At the GGA-PBEsol level, a (110)-oriented film of CsH₂N (approximately 10 Å thick, indexed in the unit cell of the ordered structure) shows an a of 6.551 Å, a lattice parameter b of 6.617 Å and a thickness between the outermost atoms of 8.584 Å.
At the HSE06 level, Li substituting for Ta in β-TaNO in P21/c (1 in 8) shows an a of 5.171 Å, a lattice parameter b of 4.660 Å, a c-axis length of 5.379 Å, an average distance from the impurity site to the 7 nearest atoms of 2.191 Å and an atomic volume change ΔΩ/Ω_0 of 0.234 %.
At the LDA level, the V₅Mo (100) surface in Cmmm (8.5-Å-thick slab) shows an electronic density of states near the Fermi level (within about 0.2 eV) of 1.452 states/eV per atom.
At the LDA level, Zr₃IrRhAuZn₃ in P3 shows an electronic density of states near the Fermi level (within about 0.4 eV) of 0.610 states/eV per atom.
According to TM, neutral interstitial carbon in AcCN₂F in P2₁/m (40-atom host supercell) (remark: doubtful: the run may have ended in a false, metastable or unconverged electronic or spin state) has a total spin magnetic moment of the cell of 0.000 μB and a largest local spin magnetic moment μ_spin of 0.017 μB.
According to r2SCAN-L, Rb4IBr3F4 in Amm2 has an electron effective mass of 1.28 mₑ.
According to r²SCAN, Te substituting for B in Ni2B in I4/mcm (1 in 8) has an electronic density of states near the Fermi level (within about 0.4 eV) of 0.572 states/eV per atom.
At the vdW-DF2 level, the Y₅Bi₄Se (110) surface in I4/m (20.6-Å-thick slab) shows an electronic density of states near the Fermi level (within about 0.2 eV) of 0.324 states/eV per atom.
At the PET-OMat-S (machine-learned potential) level, Ta₈Pd in I4/mmm shows an E_form of -0.09 eV atom⁻¹.
According to HSE06, an arsenic-on-tin substitution (8-fold site) in BaPtSn₃ in I4mm (on 1 of 15 sublattice sites) has an energy of substitution of 0.10 eV.
At the BEEF-vdW level, the Ti₆NO (10-11) surface in P-31c (8.0-Å-thick slab) shows a calculated band gap E_g of 0.00 eV.
At the r2SCAN+D3(BJ) level, a neutral vacancy on the strontium sublattice in Sr₂Nb₂O₇ in C2/m (33-atom host supercell) shows a total spin magnetic moment of the cell of 2 μB and a largest local spin magnetic moment μ_spin of 0.768 μB.
According to GGA-PBEsol, a hafnium-on-titanium substitution (14-fold site) in Ti₃Ru in P4/mmm (on 1 of 24 sublattice sites) has an energy of substitution of 0.13 eV.
According to SevenNet-l3i5 (machine-learned potential), SrPbTe₂ in P-31m has an E_form of -1.05 eV atom⁻¹.
According to r2SCAN+SOC, the Mg₄La₂IrRh (010) surface in Amm2 (8.3-Å-thick slab) (remark: doubtful: it includes the strain energy of another functional's geometry) has a surface energy of 0.98 J/m².
According to TM, Y2BiO2 in I4/mmm has an electronic density of states near the Fermi level (within about 0.4 eV) of 0.123 states/eV per atom.
According to HSE06, a neutral arsenic-on-antimony antisite defect (site 1 of 4) in Ga₈AsSb₇ in Amm2 (32-atom supercell, elemental reference states) (remark: doubtful: it includes the strain energy of another functional's geometry) has a formation enthalpy of -0.24 eV.
At the HISS level, the HfCo₆Ga₅ (010) surface in Cmmm (6.1-Å-thick slab) (remark: doubtful: it includes the strain energy of another functional's geometry) shows a surface energy of 0.57 J/m².
According to optPBE-vdW, BaSr₃O₄ in Amm2 has an E_form of -2.79 eV atom⁻¹.
According to r2SCAN+D3(BJ), Ru substituting for Zr in monoclinic ZrO2 in P21/c (1 in 8) has a total spin magnetic moment of the cell of 2 μB and a largest local spin magnetic moment μ_spin of 1.246 μB.
According to r²SCAN, Ta2C in P-31m has a calculated band gap E_g of 0.00 eV. Experiment gives Ta2C (hexagonal L'3 type, P63/mmc) a band gap of 0 eV (a metal, no gap).
According to vdW-DF-C09, Ta₂W₂S₃Se₅ in Cm has an electronic density of states near the Fermi level (within about 0.4 eV) of 0.349 states/eV per atom.
At the HSE12s+SOC level, Ta3TiSi4 in Cmc21 shows a calculated band gap E_g of 0.00 eV.
According to rev-vdW-DF2, LiAgAl₂Se₄ in I-4 has a calculated maximum gap around the Fermi energy of 1.857 eV and a calculated energy of the lowest unoccupied state relative to the highest occupied state of 1.857 eV.
At the LDA+SOC level, an isolated sheet of TaSe₂ in R-3m (layer count 4) shows a work function of 4.98 eV. In the lab, TaSe2 (P63/mmc) shows a work function of 5.5 eV (film, 4 layers, in-situ ultraviolet photoemission).
At the GGA-PBEsol level, WMo₂O₆ in P4₂/mnm shows an elastic constant C33 of 461.7 GPa, an elastic constant C44 of 147.3 GPa and a Poisson's ratio (Hill) of 0.285.
According to vdW-DF3-opt2, a neutral B interstitial in HfTi2AlN in Cmcm (30-atom cell) has an electronic density of states near the Fermi level (within about 0.4 eV) of 0.564 states/eV per atom.
At the PET-MAD-S 1.6 (machine-learned potential) level, a neutral molybdenum-on-tantalum antisite defect in TaMo₇ in P4/mmm (supercell of 32 atoms, under tantalum-rich conditions) shows a formation enthalpy of 0.54 eV.
At the GW (G₀W₀@r2SCAN) level, Ba₆MoWO₁₂ in R-3 shows a calculated band gap E_g of 4.13 eV.
According to HSEsol, the La₅Ag₃ (110) surface in P4/mmm (5.3-Å-thick slab) (remark: doubtful: it includes the strain energy of another functional's geometry) has a surface energy of 0.82 J/m².
According to r²SCAN, RbAuC₂ in P4/mmm has a cell volume per atom of 26.2 Å³/atom.
At the SCAN level, Ir₃WO₈ in Immm shows an electronic density of states near the Fermi level (within about 0.4 eV) of 0.418 states/eV per atom.